DFT results

## Ru11Mo [R32]
GFN1-xTB (tight binding) results
V/N: 14.5 A^3/atom

## CuBaF3 [Pm-3m]
DFT (PBE) results
V/N: 15.7 A^3/atom

## orthorhombic ZnSiN2 [Pna21], -2% uniaxial strain along [001]
DFT-LDA results
V/N: 9.9 A^3/atom

## AgNaSe [P4/nmm], -0.75% (001) biaxial strain
MACE-MPA-0 (machine-learned potential) results
V/N: 22.1 A^3/atom

## In6PAs5 [P3m1], -2.4% biaxial strain in the (0001) plane
PET-OMAD-S (machine-learned potential) results
V/N: 26.9 A^3/atom

## EuCoSn3 [Cmmm]
PBE+U results
V/N: 25.3 A^3/atom

## MnS2 [Fd-3m]
DFT-LDA results
V/N: 16.4 A^3/atom
experimental value: MnS2 (Pa-3): volume 18.76 Å³/atom (diffraction)

## SnCs2I6 double perovskite, +2% axial strain in the [001] direction
PBE+D3(BJ) results
V/N: 44.7 A^3/atom
experimental value: unstrained SnCs2I6 (Fm-3m): volume 43.67 Å³/atom (293 K, diffraction)

## Ti3HfO8 [C222]
DFT (PBEsol) results
V/N: 12.0 A^3/atom

## MnTmSrO4 [Pbcn]
PBE+U results
V/N: 13.0 A^3/atom

## inverse spinel Ga2MgO4 [Imma], +1.5% axial strain in the [001] direction
PET-OMAD-S (machine-learned potential) results
V/N: 10.2 A^3/atom

## MoVSi4 [C2/m]
r2SCAN meta-GGA results
V/N: 13.0 A^3/atom

## ZnCdO2 [P3m1], +4.5% (0001) biaxial strain
DFT (PBEsol) results
V/N: 14.4 A^3/atom

## Cu2CsI3 [Cmcm]
PET-OMAD-S (machine-learned potential) results
V/N: 33.5 A^3/atom
experimental value: volume 34.94 Å³/atom (diffraction)

## Au2Sc [I4/mmm]
DFT (PBEsol) results
V/N: 17.8 A^3/atom

## MnZn4S5 [P3m1]
DFT (PBE) results
V/N: 20.6 A^3/atom